Computed values

* orthorhombic Ca2Ge: SCAN calculated band gap 0.54 eV
* CsCl-type CsI in Pm-3m: vdW-DF-cx calculated band gap 4.01 eV; vs measured: band gap = 6.2 eV
* orthoferrite YbFeO3: DFT-r2SCAN calculated band gap 0.16 eV; vs measured: optical gap = 2.1 eV (orthorhombic)
* trigonal CaZn2N2 in P-3m1: HSE06+D3 calculated band gap 2.08 eV; vs measured: band gap = 1.8 eV (trigonal P-3m1, powder, 300 K, diffuse reflectance)
* mullite-type Bi2Fe4O9, on the r2SCAN+U structure: mBJ calculated band gap 2.52 eV; vs measured: optical gap = 2.13 eV (mullite-type, powder, direct transition, calcined above 873 K, diffuse reflectance)
* cubic Hf3N4: DFT-r2SCAN calculated band gap 1.35 eV; vs measured: band gap = 1.8 eV (at an unstated temperature, by x-ray absorption and emission)
* orthorhombic perovskite BaZrS3, on the r2SCAN+rVV10 structure: G0W0@r2SCAN calculated band gap 2.14 eV; vs measured: band gap = 1.78 eV (powder, diffuse reflectance)
* orthorhombic NaIn(TeO3)2 in Pbca, on the r2SCAN structure: G0W0@r2SCAN, plus r2SCAN's shift by spin-orbit coupling calculated band gap 5.07 eV
* Ruddlesden-Popper Sr2TiO4, on the r2SCAN structure: B3LYP calculated band gap 3.83 eV; vs measured: band gap = 3.52 eV (powder, 295 K, diffuse reflectance)
* hexagonal ZrCl3 in P63/mcm: PBE+D3 calculated band gap 0.00 eV
* rhombohedral LiBaB9O15 in R-3c, on the r2SCAN structure: PBE0 calculated band gap 8.20 eV
* rhombohedral InF3 in R-3c, on the r2SCAN structure: PBE0 calculated band gap 7.21 eV; vs measured: band gap = 8.2 eV
* Na2In2SiS6 in Cc, on the r2SCAN structure: DFT-HSE06 calculated band gap 3.47 eV; vs measured: band gap = 3.27 eV (monoclinic)
* tetragonal PdSe in P42/mbc, on the r2SCAN structure: LC-ωPBE calculated band gap 5.16 eV; vs measured: PdSe (P42/m): band gap = 0.2 eV (thermal gap)
* tetragonal Nd4InSbS9 in P43212: DFT-HSE06 (remark: 4f levels left out) calculated band gap 3.13 eV; vs measured: Nd4InSbS9 (tetragonal): band gap = 2.12 eV
* B1 FeO, on the r2SCAN+U structure: G0W0@HSE06 with spin-orbit coupling calculated band gap 2.40 eV
* monoclinic Pb5S2I6 in C2/m: r2SCAN-L calculated band gap 2.07 eV; vs measured: optical gap = 2.0 eV (approximate value, reflection spectra)
* monoclinic Na6Si3OS8 in P21/c, on the r2SCAN structure: PBE0 calculated band gap 5.30 eV; vs measured: Na6Si3OS8 (monoclinic): band gap = 3.57 eV
* monoclinic SbTeI in C2/m: LAK calculated band gap 1.07 eV; vs measured: SbTeI (phase not stated): optical gap = 1.25 eV (along c, E parallel to c)
* tetragonal La4InSbS9 in P41212, on the r2SCAN structure: PBE0 calculated band gap 3.90 eV; vs measured: optical gap = 2.07 eV
* Sr2YbNbO6 in P21/c: r2SCAN+rVV10 calculated band gap 0.93 eV
* alpha-quartz GeO2 in P3121: r2SCANh calculated band gap 5.27 eV; vs measured: band gap = 6.6 eV (hexagonal, quartz type)
* trigonal CoBr2 in P-3m1: DFT (LDA) calculated band gap 0.00 eV; vs measured: CoBr2 (P-3m1): band gap = 3.0 eV (film, 1 layer, scanning tunnelling spectroscopy)
* Li2O in Fm-3m, on the r2SCAN structure: HISS calculated band gap 7.54 eV; vs measured: band gap = 8.0 eV (single crystal)